Calculated properties

1. LiZnAs (#129): r2SCAN meta-GGA mean atomic volume 17.4 Å³ per atom
2. ScPd (Pm-3m), no spin: r2SCAN meta-GGA mean atomic volume 17.9 Å³ per atom [measured: ScPd (Pm-3m): volume = 17.69 Å³/atom (diffraction)]
3. Na₂CuAl₇ (#99): r²SCAN+rVV10 mean atomic volume 19.4 Å³ per atom
4. CdIn₄P₄Se (#160): r2SCAN meta-GGA mean atomic volume 26.3 Å³ per atom
5. Mn₂Co₃Si (#164): r2SCAN meta-GGA mean atomic volume 11.1 Å³ per atom
6. Rh18Zn10GeB8 (P4/mbm): r2SCAN meta-GGA mean atomic volume 12.1 Å³ per atom
7. LiVSiO₄ (#63): r²SCAN+U mean atomic volume 9.7 Å³ per atom
8. AuCd₃ (#165): r²SCAN+rVV10 mean atomic volume 20.4 Å³ per atom [measured: AuCd3 (P63cm): volume = 20.38 Å³/atom (diffraction)]
9. MgTa₂N₃ (#71): r2SCAN meta-GGA mean atomic volume 10.3 Å³ per atom
10. ScCd3 (P63/mmc): r2SCAN meta-GGA mean atomic volume 21.1 Å³ per atom [measured: volume = 21.05 Å³/atom (diffraction)]
11. Li₅Ni₃Mn₂O₁₀ (#2): r²SCAN+U mean atomic volume 8.6 Å³ per atom
12. Y5SiTe5 (C2/m): r²SCAN+rVV10 mean atomic volume 30.6 Å³ per atom
13. Ag₆GeO₄(SO₄) (#141): r²SCANh mean atomic volume 14.0 Å³ per atom [measured: volume = 14.42 Å³/atom (diffraction)]
14. BaMg₃Ga (#11): r2SCAN meta-GGA mean atomic volume 27.8 Å³ per atom
15. alpha-Sn (#227): r²SCAN+rVV10 mean atomic volume 34.8 Å³ per atom [measured: volume = 34.19 Å³/atom (diffraction)]
16. arsenopyrite-type FeSbS: r²SCANh mean atomic volume 16.3 Å³ per atom [measured: volume = 16.59 Å³/atom (diffraction)]
17. BaIn₂Te₄ (#66): r²SCAN+rVV10 mean atomic volume 37.8 Å³ per atom
18. Ag₄TeSe₅ (#1): r²SCAN+rVV10 mean atomic volume 23.6 Å³ per atom
19. Nb₃P (#86): r2SCAN meta-GGA mean atomic volume 16.4 Å³ per atom
20. Ga₇VMo₈O₃₂ (#42): r²SCAN+U mean atomic volume 10.6 Å³ per atom
21. NdCuIn (#189): r2SCAN meta-GGA mean atomic volume 22.5 Å³ per atom
22. Al₇SbSi₁₆O₄₂(O₂)₃ (#1): r²SCAN+rVV10 mean atomic volume 12.0 Å³ per atom
23. LiAg₇Ge₄Se₄S₈ (#1): r²SCANh mean atomic volume 23.2 Å³ per atom
24. Ba₁₅VGe₁₆Si₁₆ (#1): r2SCAN meta-GGA mean atomic volume 26.2 Å³ per atom
25. Cs₃Hg₂MnCl₉ (#164): HSE06+D3 mean atomic volume 28.1 Å³ per atom
26. Th₅Pb₄ (#193): r2SCAN meta-GGA mean atomic volume 30.9 Å³ per atom
27. BaPtBi (#62): r²SCAN+rVV10 mean atomic volume 27.7 Å³ per atom
28. Hg₁₆Zn₈OSe₂₄ (#1), no spin: r²SCAN+rVV10 mean atomic volume 26.1 Å³ per atom
29. Sc₂Cu₂Si₃ (#63): r2SCAN meta-GGA mean atomic volume 15.3 Å³ per atom
30. Sr₈CdMn₃Ge₈O₄S₂₄ (#82): r2SCAN meta-GGA mean atomic volume 23.8 Å³ per atom
31. Sc3InS6 (C2/c): r2SCAN meta-GGA mean atomic volume 21.8 Å³ per atom
32. BiRhS (#198): HSE06 hybrid DFT mean atomic volume 19.3 Å³ per atom